{"formula": "In6AlGaP2Sb6", "sg": "Imm2", "xc": "PBEsol0", "remark": "doubtful: the run may have ended in a false, metastable or unconverged electronic or spin state", "calculated VBM–CBM gap [eV]": 0.2}
{"formula": "orthorhombic SnGeF4", "sg": "C2221", "xc": "PBE", "calculated VBM–CBM gap [eV]": 3.6}
{"formula": "(0 0 1)-oriented monoclinic GaInO3 surface", "sg": "C2/m", "case": "17.7 Å thick", "xc": "r2SCAN", "calculated VBM–CBM gap [eV]": 1.1, "expt.": "bulk GaInO3 (β-Ga2O3 type, C2/m): band gap 3.3 eV (approximate)"}
{"formula": "3R-InAgO2", "xc": "HSE06", "calculated VBM–CBM gap [eV]": 1.5, "expt.": "band gap 1.9 eV (α, delafossite)"}
{"formula": "(1 1 0)-oriented tetragonal CaSrPBr surface", "sg": "P4/mmm", "case": "6.1 Å thick", "xc": "PBEsol+D3(BJ)", "calculated VBM–CBM gap [eV]": 0.9}
{"formula": "(11-20)-oriented trigonal Al3GaN4 surface", "sg": "P3m1", "case": "4.7 Å thick", "xc": "HSE06@PBE", "calculated VBM–CBM gap [eV]": 2.9, "expt.": "Al0.75Ga0.25N (alloy, wurtzite, P63mc): band gap 5.25 eV (film, 300 K, deep-UV photoluminescence)"}
{"formula": "CaMg2Sb2", "sg": "P-3m1", "case": "(10-11) surface, 7.1 Å film", "xc": "r2SCAN", "calculated VBM–CBM gap [eV]": 1.4}
{"formula": "monoclinic In2ZnTe3Se", "sg": "Cm", "xc": "HSE06@PBE", "calculated VBM–CBM gap [eV]": 1.3}
{"formula": "(0 0 1)-oriented monoclinic SnGe2O6 surface", "sg": "C2/c", "case": "5.3 Å thick", "xc": "PBEsol", "calculated VBM–CBM gap [eV]": 1.3}
{"formula": "monoclinic W2S3Se", "sg": "Cm", "case": "sheet, number of layers: 1", "xc": "HSE06@PBE", "calculated VBM–CBM gap [eV]": 2.3}
{"formula": "(11-20)-oriented rhombohedral NiCoLa2 surface", "sg": "R3m", "case": "8.1 Å thick", "xc": "PBE", "calculated VBM–CBM gap [eV]": 0.0}
{"formula": "Na2Te", "sg": "Fm-3m", "case": "(311) surface, 8.7 Å film", "xc": "HSE06@PBE", "calculated VBM–CBM gap [eV]": 2.0}
{"formula": "(11-20)-oriented trigonal AlBN2 surface", "sg": "P3m1", "case": "8.6 Å thick", "xc": "vdW-DF", "calculated VBM–CBM gap [eV]": 2.7}
{"formula": "monoclinic ZrHf3S8", "sg": "C2/m", "xc": "PBE+D3(BJ)", "calculated VBM–CBM gap [eV]": 0.8}
{"formula": "(0001)-oriented α-quartz SiO2 surface", "sg": "P3121", "case": "9.1 Å thick", "xc": "LDA", "calculated VBM–CBM gap [eV]": 3.7, "expt.": "bulk SiO2 (α-quartz, P3121): band gap 8.9 eV"}
{"formula": "trigonal ZnMgAsCl", "sg": "P3m1", "case": "sheet, number of layers: 1", "xc": "HSE06", "calculated VBM–CBM gap [eV]": 0.5}